Crystal; Space group; Case; Theory; Remark; Result; experiment
La3RhPt2In3; P31m; neutral In vacancy, 27-atom cell, from the pure elements; SOGGA; doubtful: it includes the strain energy of another functional's geometry; E_f 2.33 eV; -
orthorhombic HgNa2Br4; Cmmm; neutral mercury on the sodium site (Hg_Na), calculated in a cell of 28 atoms; GGA-PBEsol; -; "computed widest band gap in the vicinity of the Fermi level 1.439 eV; computed HOMO-LUMO gap 0.000 eV"; -
hexagonal InAu; P6_3/mmc; -; HSE06 hybrid DFT; -; average DOS within approximately ±0.4 eV of the Fermi level 0.357 states/eV per atom; -
Hf2ZrC2N; P-3m1; (10-10) surface, 8.4 Å film; r2SCAN meta-GGA; -; surface energy γ 3.98 J/m^2; -
LiCuAl2Se4; I-4; neutral Al-on-Cu antisite, 64-atom cell; HSE06 hybrid DFT; -; "computed widest band gap in the vicinity of the Fermi level 1.765 eV; computed HOMO-LUMO gap 1.114 eV"; -
Ni5Pt4; -; slab cut parallel to the (100) plane, slab thickness ca. 8 Å, Miller indices {110} in the underlying cubic lattice, Co substitution at the outermost Ni positions; HSE06 hybrid DFT; -; computed VBM–CBM gap 0.00 eV; -
trigonal CuCoRu(10-10) slab; P-3m1; 6.7 Å slab; HSE06 hybrid DFT; -; computed VBM–CBM gap 0.00 eV; -
CdAs2; P21/c; (100) surface, 9.6 Å film; GGA-PBEsol; -; surface energy γ 0.33 J/m^2; -
tetragonal lithium aluminum selenide; I-42d; neutral aluminum vacancy defect (v_Al), calculated in a cell of 32 atoms; HSE06 hybrid DFT; -; "average outward relaxation of the first-neighbor shell around the defect -0.205 Å; largest displacement of a host atom 2.147 Å"; -
orthorhombic BiNb5; Cmmm; -; PET-MAD-S 1.6 (machine-learned potential); without LO-TO splitting; highest phonon wavenumber at q = 0 (without LO–TO splitting) 221 cm-1; -
hexagonal W3V2N5; P-6m2; neutral vanadium vacancy defect (Va_V), 40-atom supercell, elemental reference states; HSE06 hybrid DFT; doubtful: it includes the strain energy of another functional's geometry; E_f 3.22 eV; -
tetragonal Ga2Se2Te; I4_1md; -; r2SCAN meta-GGA; -; volume 29.1 A^3/atom; volume = 28.26 Å³/atom (diffraction)
monoclinic Al2Ga3P2As3; Cm; zinc dopant on an aluminum site (Zn_Al) (site 2 of 2), 1 in every 6 substituted; DFT-LDA; doubtful: it includes the strain energy of another functional's geometry; ΔE_sub 1.48 eV; -
hexagonal Ni2PTe2; P6_3/mmc; iron dopant on a nickel site (Fe_Ni), 1 in every 12 substituted; r²SCAN+D3(BJ); -; ΔE_sub 0.63 eV; -
Co3Ag; P-6m2; (11-20) surface, 3.9 Å film; HSE06 hybrid DFT; -; computed VBM–CBM gap 0.00 eV; -
trigonal InSnRbCl6; P312; -; r²SCAN+D3(BJ)+SOC; doubtful: it includes the strain energy of another functional's geometry; E_f -1.55 eV atom⁻¹; -